DFT results

RPBE run on ordered Mg₀.₅Zn₀.₅O (space group #166), -1% (0001) biaxial strain finished: volume per atom = 10.1 A^3/atom
Stillinger-Weber (force field) run on ordered Cd₀.₅Hg₀.₅Te (space group #160) finished: volume per atom = 33.8 A^3/atom
rigid-ion Morse (force field) run on Ba₂ZrSnO₆ (space group #123), under 12 GPa finished: volume per atom = 13.5 A^3/atom
PET-OMat-S (machine-learned potential) run on MnCoB2 (space group I-4m2) finished: volume per atom = 8.0 A^3/atom
GGA-PBEsol run on Zn3Al2Ge3N8 (space group Pm), -0.8% uniaxial strain along [100] finished: volume per atom = 11.4 A^3/atom
PBE+U run on Na₂NiInF₇ (space group #74) finished: volume per atom = 13.9 A^3/atom
GGA-PBE run on ordered GaP₀.₁₂₅As₀.₈₇₅ (space group #6) finished: volume per atom = 23.3 A^3/atom
rigid-ion Morse (force field) run on SnGe₂O₆ (space group #21) finished: volume per atom = 19.2 A^3/atom
GGA-PBEsol run on MgZn (space group Pm-3m), at 5 GPa finished: volume per atom = 16.0 A^3/atom
optB88-vdW run on TiSi₂O₆ (space group #21), -0.75% (100) biaxial strain finished: volume per atom = 15.6 A^3/atom
GGA-PBEsol run on Sr₂InTaO₆ (space group #225) finished: volume per atom = 13.5 A^3/atom; vs measured: volume 13.84 Å³/atom (diffraction)
r²SCAN run on Pt2GeSi (space group P4/mmm) finished: volume per atom = 15.0 A^3/atom